[DFT (r2SCAN)] TiNb2C3 in Immm: cell volume per atom = 10.9 Å^3/atom
[revTPSS] Ti3P-type Nb3Si in P42/n: cell volume per atom = 16.8 Å^3/atom [measured: volume = 16.95 Å³/atom (diffraction)]